Compound	Symmetry	Functional	Atomic volume [Å3/atom]	expt.
Zr6NiBi2	P-62m, no. 189	DFT-r2SCAN	22.2	-
ferrous dititanate (FeTi2O5)	Cmcm, no. 63	DFT-HSE06	11.5	volume = 11.62 Å³/atom (diffraction)
Zr3ZnC	Cmcm, no. 63	DFT-r2SCAN	17.8	-
Ag16Al15BTe8Se24	P1	HSEsol	24.9	-
HfAsS	Immm	DFT-r2SCAN	18.9	-
Ag18Bi5WSe18	P1, no. 1	r2SCAN+rVV10	23.4	-
BaSr2(PO4)2	R-3m	DFT-r2SCAN	13.3	-
La2Mn3CuGe4	P-4m2, no. 115	DFT-r2SCAN	19.4	-
Fe2Co5Ni5	P4/mmm, no. 123	DFT-r2SCAN	10.8	-
B3 beryllium telluride	-	DFT-r2SCAN	22.8	-
Na6CuGe2	R-3m, no. 166	DFT-r2SCAN	24.1	-
ErPdSb	F-43m	DFT-r2SCAN	23.1	-